Computed values

Task: estimate the MACE-MPA-0 (machine-learned potential) result for TlInO2 in Ima2.
Answer: average volume per atom 19.8 A^3/atom

Task: estimate the r²SCAN+rVV10 result for Ge2SiC in R-3m (at 1.5 GPa).
Answer: average volume per atom 17.6 A^3/atom

Q: What does DFT-PBEsol give for Pt9LiAg2 in P-3m1, #164 (-1.6% (0001) biaxial strain)?
A: The average volume per atom is 14.6 A^3/atom.

Q: What does DFT-PBEsol give for Sr2MgSO6 in Fm-3m, #225?
A: The average volume per atom is 10.6 A^3/atom.

Task: estimate the TM result for Mn3Pb in Pm-3m, #221 (remark: not the ground state).
Answer: average volume per atom 15.6 A^3/atom

Q: What does HSE12s give for WGe2 (tungsten digermanide) in I4/mmm, #139 (-1.2% (110) biaxial strain)?
A: The average volume per atom is 14.6 A^3/atom.

In experiments on KCoF3 (Pm-3m), the volume is 13.49 Å³/atom (diffraction).
Task: estimate the DFT-PBEsol result for KCoF3 in P4/mmm (remark: doubtful: it relaxed to a cell whose proportions differ from the given one's by over 8%).
Answer: average volume per atom 13.0 A^3/atom

Q: What does r²SCAN+D4 give for In3GaTe4 in P3m1?
A: The average volume per atom is 34.8 A^3/atom.

Q: What does DFT-HSE06 give for HfZrMoTiO8 in P222 (+1.6% uniaxial strain along [010])?
A: The average volume per atom is 10.6 A^3/atom.

Measurements on unstrained VSe (P63/mmc) find a volume of 16.59 Å³/atom (diffraction).
Q: What does DFT-PBEsol give for VSe in P63/mmc (+1.6% uniaxial strain along [1-100]) (remark: not the ground state)?
A: The average volume per atom is 16.7 A^3/atom.

Task: estimate the MACE-MPA-0+D3(BJ) (machine-learned potential) result for La3AsS3 in P21/m, #11.
Answer: average volume per atom 28.0 A^3/atom

Q: What does rVV10 give for C7H7IN2Te in P-1 (at 2 GPa)?
A: The average volume per atom is 12.0 A^3/atom.